DFT results

Crystal; Space group; System; Theory; Atomic volume [A^3/atom]; observed
TaNbAu3; Cmcm; -; WC; 17.2; -
Na2TlPSe4; I-42m; P = 6 GPa; AM05; 23.4; -
chalcopyrite CdSiP2; -; P = 0.5 GPa; PET-OMAD-S (machine-learned potential); 20.8; -
RbHS; P21/m; -0.75% biaxial strain in the (010) plane; LDA; 23.5; -
ordered VCoSi0.25Ge0.75; P-43m; -; PBEsol; 13.3; -
Au2HgSiS2Se2; C2; -; PBEsol; 23.6; -
Pb4CdSTe4; R-3m; -; r²SCAN+rVV10; 31.1; -
PbSi2CGe2; P3m1; (11-20) in-plane biaxial strain of +3%; PBEsol; 21.2; -
LuYO4; Cm; -; PBEsol; 12.3; -
Cu2SnTe3; Imm2; -; PET-OMAD-S (machine-learned potential); 28.1; -
K3AuC4N4; R3c; -; AM05; 20.7; -
K2Li2SSe; P4mm; -; optB88-vdW; 22.8; -
BaSrAgBi; F-43m; P = 2 GPa; PBEsol+D3; 31.2; -
9R-BaRuO3; R-3m; +1.6% uniaxial strain along [0001]; SOGGA11; 14.5; unstrained BaRuO3 (R-3m): volume = 13.78 Å³/atom (diffraction)
Pb6SSe4Te; P3m1; -; r2SCAN; 29.8; -
CaLa2TiO6; R-3; -; r2SCAN; 13.6; -
Cu4As; I4/m; -; r2SCAN; 12.5; -
TiRhNiCu; Pmmm; -; PBEsol; 12.4; -
LiAg2Si; Fm-3m; -; WC; 14.9; -
YRu2SiP; I4mm; -; PBEsol; 15.7; -
NbIr; P4/mmm; (110) in-plane biaxial strain of -1.6%; N12; 15.5; unstrained NbIr (P4/mmm): volume = 15.65 Å³/atom (diffraction)
W4Rh; R-3m; -; r2SCAN; 15.6; -
Hf2B; R-3m; -; r²SCAN+rVV10+SOC; 16.0; -
ordered InP0.5As0.25Sb0.25; P3m1; -; HSE06; 28.5; -
ordered In0.25Ga0.5Al0.25As; Pmm2; (001) in-plane biaxial strain of +0.8%; r²SCAN+D3(BJ); 24.0; -
ordered CuAlTe0.5Se0.5S; P1; -; SOGGA; 20.6; -
AgAlS2; Pna21; P = 4 GPa; r2SCAN; 20.2; AgAlS2 (P3m1) at ambient pressure: volume = 18.14 Å³/atom (diffraction)
Pd4Au; Immm; -; PBEsol; 15.0; -
ordered CaMgSn0.5Ge0.5; Imma; -; HSE06; 25.8; -
Ta2V3W; R-3m; -; OFR2; 15.3; -
ordered In0.4Al0.6As0.2P0.8; R3m; -; LDA; 22.3; -
Sr2CuO3; Immm; (001) in-plane biaxial strain of +2.4%; HSE06; 15.0; unstrained Sr2CuO3 (Immm): volume = 14.54 Å³/atom (diffraction)